First-principles data

Compound & Space group & Case & Method & Remark & Result & experimental value \\
\hline
diindium sulfide & P31m & (10$\bar{1}$0) surface, thickness t = 5.7 Å & hybrid DFT (HSE06) & doubtful: it includes the strain energy of another functional's geometry & E$_{surf}$ 0.2 J m⁻² & - \\
NiCa$_6$As$_2$ & P$\bar{6}$2m & neutral arsenic vacancy, 27-atom host supercell, chemical potentials taken from the elemental phases & DFT-LDA & doubtful: it includes the strain energy of another functional's geometry & defect formation energy 3.3 eV & - \\
SrPd2In & P63/mmc & - & DFT (r2SCAN) & - & electronic density of states near the Fermi level (within about 0.4 eV) 0.446 states/eV per atom & - \\
Cs$_2$Cd$_2$AsBi & P4mm & gallium replacing cadmium, substituted fraction x = 1/8 & DFT (PBEsol) & - & substitution energy E$_{sub}$ 0.2 eV & - \\
AuRb$_5$O$_2$Te & P4/mmm & - & r2SCAN+rVV10 & doubtful: it includes the strain energy of another functional's geometry & formation energy -1.2 eV per atom & - \\
MnCa$_2$SbO$_6$ & P2$_1$/m & cadmium replacing manganese, substituted fraction x = 1/4 & r2SCAN+rVV10 & not the ground state & total spin moment per cell 11 μB; maximum local spin moment 3.416 μB & - \\
HgTm & Pm$\bar{3}$m & - & DFT (r2SCAN) & - & volume per atom 25 Å³/atom & volume 23.96 Å³/atom (diffraction) \\
potassium trichlorogermanate & P2$_1$/m & antimony replacing germanium, substituted fraction x = 1/6 & DFT (PBEsol) & - & calculated widest gap in the density of states around E$_F$ 1.710 eV; calculated ε(lowest unoccupied) − ε(highest occupied) 0.445 eV & - \\
PdY$_2$Ge & Amm2 & (010) surface, thickness t = 7.7 Å & DFT (r2SCAN) & - & electronic density of states near the Fermi level (within about 0.2 eV) 0.659 states/eV per atom & - \\
IrSr$_2$ & - & film with its surfaces parallel to the (110) planes, roughly 8 Å in thickness, outermost Ir sites occupied by Pt & DFT (PBEsol) & - & mean nearest-neighbor separation 3.050 angstrom; vertical height h between the lowest and highest atoms 5.151 angstrom; shortest interatomic distance between a substituted site and the remainder of the film 3.009 angstrom & - \\
Mg3PtPd2Ga3 & P-62m & (10-10) surface, 6.0 Å film & DFT (r2SCAN) & - & mean nearest-neighbor separation 2.584 angstrom; vertical distance between the film's topmost and bottommost nuclei 4.480 angstrom; min. internuclear distance 2.502 angstrom & - \\
Pb$_4$Ru$_4$YLa$_3$Si$_4$ & Cm & - & DFT (PBEsol) & - & formation energy -0.7 eV per atom & - \\
HfBi$_2$SrS$_6$ & R3 & - & MACE-MPA-0 (machine-learned potential) & - & formation energy -1.0 eV per atom & - \\
K3NiO2 & P41212 & - & r2SCAN+rVV10 & - & maximum local spin moment 0.841 μB & - \\
Ni$_2$Co$_3$ & R$\bar{3}$m & - & DFT (PBEsol) & - & formation energy 0.0 eV per atom & - \\
Cd$_5$PbS$_3$Se$_3$ & Cm & neutral sulfur vacancy (next to 2 Cd and 2 Pb), 36 atoms per supercell & hybrid DFT (HSE06) & - & calculated widest gap in the density of states around E$_F$ 1.198 eV; calculated ε(lowest unoccupied) − ε(highest occupied) 1.198 eV & - \\
AlW$_4$Se$_8$ & F$\bar{4}$3m & (001) surface, thickness t = 10.1 Å & hybrid DFT (HSE06) & doubtful: it includes the strain energy of another functional's geometry & E$_{surf}$ 0.3 J m⁻² & - \\
CoZr$_2$S$_4$ & Cm & (010) surface, thickness t = 7.2 Å & hybrid DFT (HSE06) & doubtful: it includes the strain energy of another functional's geometry & E$_{surf}$ 0.7 J m⁻² & - \\
silver indium ditelluride & Pna2$_1$ & - & AM05 & - & calculated ε(lowest unoccupied) − ε(highest occupied) 0.195 eV & - \\
CoMn$_2$O$_6$ & P$\bar{3}$1m & - & r2SCAN+D3(BJ) & - & formation energy -1.6 eV per atom & - \\
Al$_3$PAs$_2$ & P6$_3$mc & - & DFT (r2SCAN) & - & calculated E$_g$ (direct) 2.379 eV & - \\
Sr$_5$Se$_4$Te & I4/m & (100) surface, thickness t = 9.9 Å & GAM & - & conduction band minimum below the vacuum level 2.1 eV & - \\
Ag2In2STeSe2 & C2 & - & PET-OMat-S (machine-learned potential) & - & transverse wave speed c$_T$ in a polycrystalline solid 1.634 km s⁻¹; Debye temperature derived from elastic moduli 177.3 K & - \\
RuNaO$_3$ & C2/m & - & hybrid DFT (HSE06) & - & electronic density of states near the Fermi level (within about 0.4 eV) 0.212 states/eV per atom & - \\
In$_2$CdCu$_2$Se$_5$ & Cm & - & DFT (r2SCAN) & - & volume per atom 25 Å³/atom & - \\
PtSe4 & P21/c & sheet, 2 layers & HSE06+D3(BJ) & doubtful & calculated energy band gap 0.2 eV & - \\
WMgCa$_2$N$_4$ & Pmn2$_1$ & - & PET-MAD-S 1.6 (machine-learned potential) & - & lowest Γ-point phonon frequency excluding acoustic modes (imaginary reported as negative) 99.42 1/cm & - \\
Ga$_3$NPSb & P3m1 & - & r2SCAN+SOC & - & formation energy -0.1 eV per atom & - \\
Sc2HfZn6 & P6/mmm & - & MS-PBEl & doubtful: it includes the strain energy of another functional's geometry & formation energy -0.3 eV per atom & - \\
VHfSe$_3$Te & Cm & - & DFT (PBEsol) & - & magnetization M 0.2 μB per atom & - \\
Ga$_2$Cu$_9$Sc & R$\bar{3}$m & - & DFT (PBEsol) & - & unit cell dimension a 4.823 angstrom; lattice parameter c 23.48 angstrom & - \\
RaPo & Fm-3m & (001) surface, 14.6 Å film & HSE12 & - & calculated E$_g$ (direct) 2.484 eV & - \\